{"compound": "Pb₂Nb₂O₃(SeO₃)₄", "space_group": "C2/c, No. 15", "method": "DFT-PBE", "lattice constant a [Å]": 27.010, "lattice parameter b [Å]": 7.224, "lattice constant c [Å]": 7.839, "∠(a, c) [°]": 94.26}
{"compound": "SrGa₂O₄ (strontium gallate)", "space_group": "P2₁/c, No. 14", "method": "DFT-HSE06", "lattice constant a [Å]": 8.406, "lattice parameter b [Å]": 9.019, "lattice constant c [Å]": 10.718, "∠(a, c) [°]": 94.13}
{"compound": "half-Heusler MnNiSb", "space_group": "F4̄3m, No. 216", "method": "optB88-vdW", "lattice constant a [Å]": 5.908, "measured": "a = 5.927 Å"}
{"compound": "Na6Si3OS8", "space_group": "P21/c", "method": "vdW-DF2", "lattice constant a [Å]": 6.897, "lattice parameter b [Å]": 14.464, "lattice constant c [Å]": 17.804, "∠(a, c) [°]": 111.30}
{"compound": "chalcopyrite LiGaTe2", "space_group": "I-42d", "method": "revPBE+D3", "lattice constant a [Å]": 6.210, "lattice constant c [Å]": 11.737, "measured": "a = 6.338, c = 11.701 Å (chalcopyrite, 300 K, powder XRD)"}
{"compound": "Pb₂NbO₂(SeO₃)₂Cl", "space_group": "P2₁, No. 4", "method": "RPBE", "remark": "it relaxed far from the starting structure", "lattice constant a [Å]": 9.449, "lattice parameter b [Å]": 5.599, "lattice constant c [Å]": 11.268, "∠(a, c) [°]": 113.73}
{"compound": "Ru₂VSi", "space_group": "Fm3̄m, No. 225", "method": "HSE06+D3", "lattice constant a [Å]": 5.815}
{"compound": "LuNi₂B₂C (lutetium nickel borocarbide)", "space_group": "I4/mmm, No. 139", "method": "vdW-DF-cx", "lattice constant a [Å]": 3.440, "lattice constant c [Å]": 10.513, "measured": "a = 3.464, c = 10.631 Å (diffraction)"}
{"compound": "cubic scandium fluoride", "method": "DFT-HSE06", "lattice constant a [Å]": 4.033, "measured": "a = 4.01 Å (cubic, A-site-vacant perovskite)"}
{"compound": "rutile MnF2", "space_group": "P42/mnm", "method": "PBE0", "lattice constant a [Å]": 4.899, "lattice constant c [Å]": 3.310, "measured": "a = 4.873 Å (rutile)"}
{"compound": "CsCl-type iron monoaluminide", "method": "rVV10", "lattice constant a [Å]": 2.881, "measured": "a = 2.909 Å (CsCl type)"}
{"compound": "monoclinic tungsten trioxide", "space_group": "P2₁/c, No. 14", "method": "DFT-r2SCAN", "lattice constant a [Å]": 7.351, "lattice parameter b [Å]": 7.567, "lattice constant c [Å]": 10.626, "∠(a, c) [°]": 133.14, "measured": "a = 7.297, b = 7.528, c = 7.68 Å (monoclinic, powder, P21/n setting, XRD Rietveld refinement, on the paper's own axes)"}
{"compound": "Sr2YbNbO6", "space_group": "P21/c", "method": "DFT-r2SCAN", "lattice constant a [Å]": 5.786, "lattice parameter b [Å]": 5.833, "lattice constant c [Å]": 10.013, "∠(a, c) [°]": 125.09, "measured": "a = 5.79, b = 5.817 Å (295 K, neutron powder diffraction, on the paper's own axes)"}
{"compound": "Tl₄CdI₆", "space_group": "P4/mnc, No. 128", "method": "SCAN", "lattice constant a [Å]": 9.256, "lattice constant c [Å]": 9.758, "measured": "a = 9.229, c = 9.605 Å (293 K, diffraction)"}
{"compound": "CsInCl₃", "space_group": "I4/m, No. 87", "method": "DFT-HSE06", "lattice constant a [Å]": 17.292, "lattice constant c [Å]": 11.175}
{"compound": "monoclinic HfO2", "space_group": "P21/c", "method": "DFT (LDA)", "lattice constant a [Å]": 5.048, "lattice parameter b [Å]": 5.140, "lattice constant c [Å]": 5.215, "∠(a, c) [°]": 99.58, "measured": "a = 5.117, b = 5.175, c = 5.291 Å (on the paper's own axes)"}